Simulation summary

LDA (VWN) gives trigonal intermetallic Co2NiIn3 [P-3m1] an electronic DOS in a window of about ±0.2 eV centered on the Fermi energy of 0.684 states/eV per atom, a spin polarisation in the vicinity of the Fermi level of -18.76 % and a maximum site-projected spin moment of 0.709 Bohr magnetons.
r²SCAN gives tetragonal strontium titanium ruthenium oxide (Sr2TiRuO6) [P4/mmm] an electronic DOS in a window of about ±0.2 eV centered on the Fermi energy of 0.134 states/eV per atom, a spin polarisation in the vicinity of the Fermi level of -87.51 % and a maximum site-projected spin moment of 1.425 Bohr magnetons.
PBEsol gives rhombohedral magnesium zinc oxide (MgZn3O4) [R3m] (ε_[1-100] = +2%, uniaxial) a mean strain normal to the load axis of -0.727 %.
PBEsol predicts that orthorhombic Na2Mg2CTe [Pmm2] has an a of 4.163 Å, a length of lattice vector b of 4.719 Å, a lattice parameter c of 7.329 Å, a mass density of 2.701 g/cm³ and a nearest-neighbor distance averaged over all atoms of 2.505 Å.
PBEsol gives monoclinic zirconium titanium nitride (Zr3Ti2N5) [C2/m] (+2.25% [001]/[010] shear strain) an electronic DOS in a window of about ±0.2 eV centered on the Fermi energy of 0.384 states/eV per atom, an E_strained − E_unstrained of 3.417 meV/atom and a shear component of the stress tensor of 4.469 GPa.
PBEsol predicts that a sheet of VS2 has a lowest optical phonon frequency at Γ (imaginary shown as negative) of 248.8 cm⁻¹.
PBEsol gives orthorhombic PSbO4 [Cmmm] a lowest optical phonon frequency at Γ (imaginary shown as negative) of 83.74 cm⁻¹.
LDA gives Sr3HfZr2O9 [Cmmm] a m_e* of 0.48 m0.
LDA gives RuVO4 [P21/c] (+2% biaxial strain in the (001) plane) an electronic DOS in a window of about ±0.4 eV centered on the Fermi energy of 0.861 states/eV per atom.
r²SCAN predicts that a freestanding sheet of Mo2ReS3Se3 (+1.5% equibiaxial in-plane strain) has an E_strained − E_unstrained of 6.086 meV/atom and an avg. in-plane σ_2D (tension > 0) of 2.197 N/m.
PBE+D3(BJ) gives trigonal WVS2Se2 [P3m1] (using the WMoS2Se2 cell parameters) a net magnetization of 0.1 μ_B/atom.
PET-OMat-S (machine-learned potential) gives WMoO6 [Pmma] a V/N of 14 Å^3/atom.
In experiments on Ta2O5 (Pmmm), the volume is 12.73 Å³/atom (diffraction). MACE-MPA-0 (machine-learned potential) gives B-Ta2O5 a V/N of 12 Å^3/atom.
PBEsol gives InGaPSb [P3m1] (-1% biaxial strain in the (0001) plane) an electronic DOS in a window of about ±0.2 eV centered on the Fermi energy of 0.188 states/eV per atom, an average band velocity magnitude at E_F of 3.533 10⁵ m/s, an E_strained − E_unstrained of 1.709 meV/atom and a direction-averaged in-plane stress σ_ip (positive for tension) of -0.987 GPa.
PBEsol gives cubic Sr2AgO6I [Fm-3m] (remark: doubtful) an aggregate compressional wave velocity V_P of 4.891 km/s, a polycrystalline transverse sound velocity of 1.983 km/s and an elastic Debye temperature θ_D of 276.8 K.
r²SCAN gives rhombohedral W2CGe [R-3m] a formation energy of 0.2 eV per atom.
PBEsol gives orthorhombic GeSi3O8 [Pmmm] (+2.25% [001]/[100] shear strain) a lowest optical phonon frequency at Γ (imaginary shown as negative) of 192.4 cm⁻¹.
HSE06@PBE gives a freestanding sheet of In4Se3S (+2.4% equibiaxial in-plane strain) a calculated band gap of 1.8 eV.
LDA predicts that rhombohedral GeS [R3m] has a single-crystal elastic constant C33 of 66.05 GPa, a single-crystal elastic constant C44 of 59.57 GPa, a ν_VRH of 0.214, an aggregate compressional wave velocity V_P of 4.919 km/s, a polycrystalline transverse sound velocity of 2.967 km/s and an elastic Debye temperature θ_D of 366.7 K.
CHGNet 0.3.0 (machine-learned potential) predicts that rhombohedral indium gallium arsenide (InGaAs2) [R3m] (using the InGaSb2 cell parameters) has a lowest optical phonon frequency at Γ (imaginary shown as negative) of 38.79 cm⁻¹.
PBEsol gives tetragonal barium zinc hydride (Ba2ZnH6) [I4/mmm] a V/N of 13 Å^3/atom.
SevenNet-l3i5 (machine-learned potential) gives Y2Sc3N5 [R-3m] a formation energy of -1.8 eV per atom.
PBEsol gives tetragonal barium ruthenium tin oxide (Ba2RuSnO6) [P4/mmm] (-0.5% biaxial strain parallel to (001)) a calculated band gap of 0.0 eV.
PBEsol gives cubic intermetallic YGa3 [Pm-3m] an electronic DOS in a window of about ±0.2 eV centered on the Fermi energy of 0.403 states/eV per atom.